Simulation summary

tetragonal AlAs2Ga3N2 [No. 115] | r²SCAN | theoretical VBM–CBM gap: 0.32 eV
orthorhombic O6Pb2TiZr [No. 25], at 10 GPa | rev-vdW-DF2 | theoretical VBM–CBM gap: 2.22 eV
rhombohedral MoRh [No. 166], +2% equibiaxial strain in (0001) | PBEsol | theoretical VBM–CBM gap: 0.00 eV; vs experimental value: unstrained MoRh (phase not stated): band gap = 0 eV (a metal, no gap)
orthorhombic B7InN8 [No. 38], at 1 GPa | rev-vdW-DF2 | theoretical VBM–CBM gap: 0.21 eV
half-Heusler HfNiPb | GW (G0W0 from PBE) | theoretical VBM–CBM gap: 0.88 eV
Mg2PBr [P3m1], -1.2% biaxial strain in the (0001) plane | HSE06@PBE | theoretical VBM–CBM gap: 2.54 eV
trigonal Bi3Ga2In [No. 156], -0.8% equibiaxial strain in (0001) | PBE | theoretical VBM–CBM gap: 0.00 eV
4H-S2Sn [No. 186], +0.8% equibiaxial strain in (0001) | r2SCAN+D3(BJ) | theoretical VBM–CBM gap: 1.28 eV; vs experimental value: unstrained S2Sn (4-layer polytype, P63mc): band gap = 2.22 eV (optical absorption)
orthorhombic Ca2O5V2 [No. 55], +2.4% [100] uniaxial strain, lateral dimensions fixed | PBE (remark: not the ground state) | theoretical VBM–CBM gap: 0.00 eV
cubic Cl6Cs2LaRb [No. 225] | PBE | theoretical VBM–CBM gap: 4.59 eV
hexagonal BN, at 6 GPa | PBEsol | theoretical VBM–CBM gap: 2.85 eV; vs experimental value: BN (hexagonal (h-BN), P63/mmc) at ambient pressure: band gap = 5.8 eV (reflection)
tetragonal AgIn2LiTe4 [No. 82] | PBE0@PBE | theoretical VBM–CBM gap: 2.23 eV
NiHgSn4 [P4/mmm], at 6 GPa | SCAN | theoretical VBM–CBM gap: 0.00 eV
monoclinic HfO6SnSr2 [No. 12] | mBJ | theoretical VBM–CBM gap: 5.58 eV
Cu2CdGeTe4 [I-4], -0.75% biaxial strain in the (110) plane | WC | theoretical VBM–CBM gap: 0.00 eV
GaAl2Bi3 [Imm2], on the lattice of GaAl2Sb3 | r2SCAN+rVV10 | theoretical VBM–CBM gap: 0.17 eV
orthorhombic C2Ge3 [No. 44] | GFN1-xTB (tight binding) | theoretical VBM–CBM gap: 0.00 eV
rhombohedral AlAsInP [No. 160] | PW91 | theoretical VBM–CBM gap: 0.75 eV
cubic BaZrO3 [Pm-3m] | HSE06 | theoretical VBM–CBM gap: 4.62 eV; vs experimental value: band gap = 5.3 eV (cubic perovskite)
cubic perovskite Br3CaCs | r2SCAN+D3(BJ) | theoretical VBM–CBM gap: 5.24 eV
orthorhombic GeS3SeSn [No. 46], +1.5% equibiaxial strain in (001) | r2SCAN+D3(BJ) | theoretical VBM–CBM gap: 0.27 eV
BiSb3Se3Te3 [R3m], +2.4% biaxial strain in the (001) plane, other dimensions held | HSE06 | theoretical VBM–CBM gap: 0.33 eV
TiNbN2 [P4/mmm], -0.8% biaxial strain in the (001) plane | PBE | theoretical VBM–CBM gap: 0.00 eV
monoclinic AlBN4Y2 [No. 8], at 5 GPa | PBE0@PBE | theoretical VBM–CBM gap: 3.69 eV